Calculations on MnFePtNi₉ (No. 99) ([110]–[001] shear strain: +1.2%) with PBE yield a net magnetic moment of 1.00 μB/atom.

Calculations on HfTiCr₂N₄ (No. 10) with r2SCAN (remark: doubtful) yield a net magnetic moment of 0.51 μB/atom.

In the lab, unstrained NbCo3 (C15, Fd-3m) shows a saturation moment per atom of 0.128 μB. Calculations on NbCo₃ (No. 221) (fixed NbZn₃ cell) with PBEsol yield a net magnetic moment of 0.45 μB/atom.

Calculations on Mn₂NiAuSb₂ (No. 160) with WC yield a net magnetic moment of 1.49 μB/atom.

With PBEsol, we obtain for V₂SSe₃ (No. 156) a net magnetic moment of 0.27 μB/atom.

With PBE, we obtain for CoFePt₂Ni₄ (No. 47) ((001) plane strained biaxially by +1.6%) a net magnetic moment of 1.02 μB/atom.

Calculations on HfMoTi₂O₈ (No. 65) with BLYP yield a net magnetic moment of 0.17 μB/atom.

With PBEsol, we obtain for FeNi7 (Cmmm) a net magnetic moment of 0.86 μB/atom.

Calculations on Li₂Fe₃TeO₈ (No. 186) with r2SCAN (remark: doubtful: the cell isn't fully relaxed) yield a net magnetic moment of 1.00 μB/atom.

Calculations on FeCo₃ (No. 25) ((001) plane strained biaxially by +1%) with TPSS yield a net magnetic moment of 1.81 μB/atom.

As measured, FeMn2Sn (alloy, P63/mmc) has a saturation moment per atom of 1.045 μB (5 K, neutron powder diffraction). With revPBE, we obtain for FeMn₂Sn (No. 225) a net magnetic moment of 2.04 μB/atom.

With PBE, we obtain for Sr₂FePtO₆ (No. 123) a net magnetic moment of 0.45 μB/atom.